{"formula": "Li1 Mn3 O8 Y1", "sg": "#156", "xc": "PBE+U", "mean atomic volume [Å3/atom]": 11.1}
{"formula": "Ge3 Hf3 N8", "sg": "#174", "xc": "PET-OMat-S (machine-learned potential)", "remark": "without LO-TO splitting", "top zone-centre optical mode [cm-1]": 835}
{"formula": "Si2 Ti1 Zr1", "sg": "#11", "case": "(001) biaxial strain, ε∥ = +1.6%, ε⊥ = 0", "xc": "DFT (PBE)", "mean nearest-neighbor separation [Å]": 2.584, "shortest Si–neighbor distance in the first coordination shell [Å]": 2.461, "longest Si–X distance (X = first-shell neighbor) [Å]": 2.895}
{"formula": "rock-salt lead telluride", "sg": "#225", "expt.": "a = 6.452 Å (300 K), density 8.2379 g/cm³ (single crystal, 303.2 K)", "xc": "DFT (PBEsol)", "a-axis lattice constant [Å]": 6.429, "mass density [g/cm³]": 8.367, "mean nearest-neighbor separation [Å]": 3.215, "shortest Pb–neighbor distance in the first coordination shell [Å]": 3.215, "longest Pb–X distance (X = first-shell neighbor) [Å]": 3.215}
{"formula": "B8 N7 P1", "sg": "#42", "xc": "vdW-DF-cx", "calculated direct band gap [eV]": 2.219}
{"formula": "Mg1 Pb2 S2 Se1", "sg": "#71", "case": "(001) in-plane biaxial strain of -2.4%", "xc": "DFT-LDA", "E_strained − E_unstrained [meV atom⁻¹]": 10.79, "⟨σ∥⟩ (tension positive) [GPa]": -3.206}
{"formula": "Ge1 Hf2 O8 Si1", "sg": "#82", "xc": "DFT (r2SCAN)", "mean atomic volume [Å3/atom]": 10.0}
{"formula": "CuAu-ordered Ga₂AsP", "case": "(001) in-plane biaxial strain of -1.5%", "xc": "r²SCAN+D3(BJ)", "hole effective mass (harmonic mean over directions) [m_e]": 0.183, "E_strained − E_unstrained [meV atom⁻¹]": 4.339, "⟨σ∥⟩ (tension positive) [GPa]": -2.202}
{"formula": "Au1 In3 Sn1", "sg": "#8", "case": "-2% uniaxial strain parallel to [010]", "xc": "MACE-MPA-0 (machine-learned potential)", "remark": "doubtful: it relaxed to a cell whose proportions differ from the given one's by over 8%", "E_strained − E_unstrained [meV atom⁻¹]": 0.320, "uniaxial tensile stress (negative in compression) [GPa]": -0.184}
{"formula": "Li2 O1 Se1 Zn1", "sg": "#123", "case": "+2.4% uniaxial strain parallel to [100]", "xc": "PBE0", "remark": "doubtful: the step to a band edge, which was taken from another method's bands, may not hold here", "calculated E_gap [eV]": 1.86}
{"formula": "As1 Cr1 Ni1", "sg": "#189", "case": "(0001) in-plane biaxial strain of -2.4%", "expt.": "As1 Cr1 Ni1 (P-62m): net moment 0.37 μB/atom (at 4.2 K, from magnetisation, by an Arrott plot, on a polycrystal)", "xc": "DFT (PBEsol)", "net magnetic moment μ [μB/atom]": 0.90}
{"formula": "Ag9InGeBi", "sg": "P3m1", "xc": "PW91", "density of states N(E) averaged over approximately EF ± 0.4 eV [states/eV per atom]": 0.328}
{"formula": "S4 Se2 Zr3", "sg": "#2", "case": "(001) in-plane biaxial strain of +1%", "xc": "r²SCAN+D3(BJ)", "mean atomic volume [Å3/atom]": 24.1}
{"formula": "Ba2 Hf1 O6 Pb1", "sg": "#123", "xc": "DFT (PBE)", "remark": "without LO-TO splitting", "top zone-centre optical mode [cm-1]": 659}
{"formula": "Co3 Ge1 Pt1 Si3", "sg": "#146", "xc": "PET-OMat-S (machine-learned potential)", "remark": "without LO-TO splitting", "top zone-centre optical mode [cm-1]": 379}
{"formula": "Au3Ga3Sb2", "sg": "Pmm2", "xc": "PW91", "density of states N(E) averaged over approximately EF ± 0.2 eV [states/eV per atom]": 0.391}